Sb2 Se1 Te2 (#160); HSE06@PBE; calculated band-gap energy: 0.3 eV [experiment: Sb2 Se1 Te2 (alloy, R-3m): band gap 0.42 eV (98 K, FTIR)]
BaSrZrNbO6 (F-43m); RPBE; calculated band-gap energy: 0.0 eV
Ni1 P1 Zr2 (#11); DFT (r2SCAN); calculated band-gap energy: 0.0 eV
Cd1 Ni1 O4 (#38); PBE+D3(BJ); calculated band-gap energy: 0.0 eV
Cu2 Fe1 S4 Sn1 (#42), strained +3.38% in shear between [010] and [100]; DFT (PBEsol); calculated band-gap energy: 0.0 eV [experiment: unstrained Cu2 Fe1 S4 Sn1 (I-42m): band gap 1.5 eV]
Ga1 In3 N7 Sc3 (#160), (0001)-plane biaxial strain: +1.5%; SCAN; calculated band-gap energy: 1.1 eV
ordered PbZr$_{0.5}$Ti$_{0.5}$O$_{3}$ (#87); HSEsol; calculated band-gap energy: 3.2 eV
Li1 P1 S3 (#12), [010] axis strained uniaxially by +1%; DFT (PBEsol); calculated band-gap energy: 1.7 eV
La1 O3 Ti1 (#156), in the unit cell of LaYO$_{3}$; DFT (r2SCAN); calculated band-gap energy: 0.0 eV [experiment: unstrained La1 O3 Ti1 (phase not stated): band gap 0.2 eV (Mott insulating phase, approximate)]
ordered Ge$_{0.5}$Sn$_{0.5}$S$_{0.5}$Se$_{1.5}$, 2D sheet; HSEsol; calculated band-gap energy: 0.8 eV
ordered Ba$_{0.75}$Sr$_{0.25}$MnO$_{3}$ (#164); hybrid DFT (HSE06) (remark: not the ground state); calculated band-gap energy: 2.2 eV
Al2 O6 Sr1 Ti1 (#155), under 2.5 GPa pressure; PBE+U; calculated band-gap energy: 1.9 eV
ordered Ga$_{0.5}$Al$_{0.5}$ (#166); PBE+D4; calculated band-gap energy: 0.0 eV
ordered WS$_{1.75}$Se$_{0.25}$ (#156); DFT (r2SCAN); calculated band-gap energy: 1.0 eV
Sn2SeTe3 (P3m1); HSE03; calculated band-gap energy: 0.0 eV
double perovskite Cs$_{2}$AgAsCl$_{6}$, +2.4% [001] uniaxial strain, lateral dimensions fixed; SCAN; calculated band-gap energy: 1.5 eV
Ag1 In2 Na1 S4 (#12), under 3 GPa pressure; DFT (LDA); calculated band-gap energy: 0.9 eV
La1 O4 Ta1 (#115), in the unit cell of LuTaO$_{4}$; DFT (r2SCAN); calculated band-gap energy: 1.9 eV
BN (P-6m2); GW (G0W0 from PBE); calculated band-gap energy: 6.0 eV [experiment: optical gap 6.04 eV (deep-UV cryogenic micro-photoluminescence of the exciton)]
Co3 Fe4 (#146); DFT (PBE); calculated band-gap energy: 0.0 eV
Al2 Cu1 Mg1 (#63); DFT (PBE); calculated band-gap energy: 0.0 eV
S1 Se1 Sn1 (#164); r2SCAN+rVV10; calculated band-gap energy: 0.9 eV [experiment: S1 Se1 Sn1 (alloy, P-3m1): band gap 1.59 eV (nanostructure, diffuse reflectance)]
Nb1 O5 Ta1 (#31), +3% [001] uniaxial strain, lateral dimensions fixed; HSE06@PBE; calculated band-gap energy: 4.0 eV
SnGe6SeTe6 (Cm), +4.5% uniaxial strain along [100], other dimensions held; DFT (PBE); calculated band-gap energy: 0.4 eV
beta-GaS (P63/mmc), started as P63/mmc; HSE06@PBE; calculated band-gap energy: 2.3 eV [experiment: band gap 2.53 eV (beta polytype, hexagonal, 300 K, photomodulated reflectance)]
B2 MnAu; AM05; calculated band-gap energy: 0.0 eV [experiment: MnAu (phase not stated): band gap 0 eV (metallic, no gap)]
S1 Te2 Zr3 (#155); BLYP; calculated band-gap energy: 0.0 eV
As3 I1 Zn2 (#15); PBE+D3; calculated band-gap energy: 0.9 eV
Ir1 S4 Ta1 (#31), (001)-plane biaxial strain: -0.8%; HSE06@PBE (remark: doubtful: the step to a band edge, which was taken from another method's bands, may not hold here); calculated band-gap energy: 1.0 eV
chalcopyrite MgSiAs$_{2}$ (#122); DFT (r2SCAN); calculated band-gap energy: 1.5 eV [experiment: band gap 1.83 eV]
Cd1 O4 Sn3, 2D sheet; DFT (PBEsol); calculated band-gap energy: 1.6 eV
Ge1 Mo1 Si1 (#107); rVV10; calculated band-gap energy: 0.0 eV